Simulation summary

Compound  Symmetry  System  Functional  Remark  Result  lab value
V₂Ti₂AlN₃  P6₃/mmc  -  a calculation of the electrons' pair interaction (RPA screening on LDA's bands)  -  screened Coulomb parameter N(E_F)⟨W⟩_FS 0.36  -
protonated hexatitanate  C2/m  -  HSE06  -  calculated energy band gap 4.62 eV  -
ScBiO₄ (101)  P2/c  -  r2SCAN  -  surface energy σ 1.05 J/m2  -
CuTbSi₂ (150)  Cmcm  -  PET-MAD  -  MLIP molecular adsorption energy of H₂O (MLIP-relaxed structures) -0.87 eV  -
InBi₃S₆ (101̄7)  R3m  -  r2SCAN  -  surface energy σ 0.35 J/m2  -
Sc3VO6  R-3  start: r²SCAN  spin-polarised G0W0@r2SCAN  -  E(lowest empty d) − E_CBM (G0W0, r2SCAN starting point) 0.00 eV  -
defect chalcopyrite zinc gallium sulfide  -  -  HSE06  -  calculated minimum direct band gap 3.60 eV; calculated SOC-corrected band gap 3.56 eV  -
Y₄N₃  R3̄m  -  r2SCAN  -  modulus of rigidity (G) 64 GPa; modulus of elasticity in tension 161 GPa  -
ZnBe2Te3  Cc  -  optB86b-vdW  -  E_f -0.38 eV per atom  -
chalcopyrite zinc tin diarsenide  -  -  HSE06+D3  -  atomic volume 24.4 Å³/atom  volume = 25.04 Å³/atom (diffraction)
Ti4ZnN2  P63/mmc  (0001) surface  RPBE  -  nitrogen adsorption energy calculated with the RPBE functional -2.26 eV  -
gadolinium(II) iodide  P6₃/mmc  -  HSE06  -  calculated energy band gap 1.03 eV  -
Ni₄MgO₈ (0001)  R3̄m  on: anion  r2SCAN+U  -  adsorption energy E_ads of CH₃ on a surface anion -0.57 eV  -
Ti2Cu3  P4/nmm  -  r2SCAN  -  largest site-resolved magnetic moment 0.43 μB; magnetization 0.00 T; magnitude of the spin polarisation P at the Fermi energy 0.00 %; energy advantage of parallel spin alignment over the best alternative arrangement -7 meV per magnetic atom  -
La2MgRu2  C2/c  (100) surface  r2SCAN  -  electron work function 2.65 eV  -
Hf₈C₂N₃ (101)  C2/m  -  r2SCAN  -  surface energy σ 2.27 J/m2  -
Cr₃AlMg₂S₈  R3̄m  -  r2SCAN  -  largest site-resolved magnetic moment 2.79 μB; magnetization 0.00 T; energy advantage of parallel spin alignment over the best alternative arrangement -5 meV per magnetic atom  -
Fe2Al2Se5  P-3m1  -  r2SCAN+rVV10  -  atomic volume 22.0 Å³/atom  -
Mg₂Ge₃O₈  P4₃32  -  r2SCAN  -  atomic volume 10.8 Å³/atom  -
Zn₇Mo  Fm3̄m  Nᵢ  r2SCAN  -  ΔV on adding one N atom 7.9 Å³; change in total cell magnetisation on addition of one nitrogen atom 0.24 μB  -
CoSi3P3  P21  -  r2SCAN  -  atomic volume 15.3 Å³/atom  -
LaP₇  P2₁/c  C(P)  r2SCAN, against HSE06's band edges  -  donor transition level below the conduction band minimum 1.19 eV; acceptor ionization energy ΔE_A from the valence band edge 0.66 eV; deepest defect level measured from the nearest band edge 0.66 eV; peak emission energy E_em of the defect 0.56 eV; classical carrier capture barrier ΔE_b 0.38 eV  -
Ti₇Zr₅O₂₄  Pc  -  HSE06  -  calculated energy band gap 4.89 eV  -
Nb₉RhSe₂₀  P1̄  -  r2SCAN+rVV10  -  bulk modulus B 37 GPa  -
HfSbH (101̄1)  P6̄m2  -  r2SCAN  may be polar  surface energy σ 1.06 J/m2  -
Mn5Si3-type Zr₅Si₃  -  -  r2SCAN+rVV10  -  calculated density 5.85 g/cc; decomposition energy (negative if stable) 24 meV atom⁻¹; atomisation energy per atom 6.41 eV per atom; electronic density of states at the Fermi level N(E_F) 0.36 per eV per atom  density = 6.04 g/cm³ (X-ray)
TbCu3Te3  Pnnm  -  an optimally tuned hybrid (PBE-based)  4f levels left out  calculated direct–fundamental bandgap difference (optimally tuned hybrid functional) 0.00 eV; tuned fraction of short-range exact exchange 31.2 %; spatial spread of the Wannier orbital on which the hybrid functional is tuned 3.32 Å²  -
Al₅Pd₂Sr  Immm  -  r2SCAN  -  calculated density 4.79 g/cc; decomposition energy (negative if stable) -15 meV atom⁻¹; atomisation energy per atom 4.15 eV per atom; electronic density of states at the Fermi level N(E_F) 0.29 per eV per atom  -
InCdBr₃  Pnma  -  r2SCAN+rVV10  -  E_f -0.93 eV per atom  -
RuB₂₆N₂₇  Cm  -  r2SCAN+rVV10  -  atomic volume 8.9 Å³/atom  -
BaRh2Sn2  I4/mmm  (103) surface  PBEsol  -  electron work function 3.81 eV  -
HgCdTe2  P-4m2  interstitial Zn  a hydrogen-like model (on r2SCAN+rVV10's band mass)  a hydrogen-like estimate  DD-RSH-CAM donor transition level below the conduction band minimum 0.00 eV; depth of the deepest CTL from the closest band edge (DD-RSH-CAM functional) 0.01 eV  -